First-principles data

[r2SCAN+rVV10] TlCd4AsSe4 (R3m), no spin: volume = 28.8 Å³/atom
[PBEsol] full-Heusler Co₂VSn: largest atomic moment = 1.04 μB, magnetisation = 0.66 T, size of the spin polarisation at Fermi level = 78 %, lead of parallel spins over the best other order = 29 meV per magnetic atom; vs measured: saturation moment per atom = 0.302 μB (L2_1 Heusler)
[r2SCAN] Re₂Ru₅B₁₃ (P3m1, #156): net magnetic moment = 0.00 μB/atom
[r2SCAN+rVV10] SiAs₂ (Cm, #8): formation energy = 0.01 eV/atom; vs measured: SiAs2 (Pbam): formation enthalpy = -11.1 kJ/mol, or -0.03835 eV/atom (298 K, direct synthesis drop calorimetry)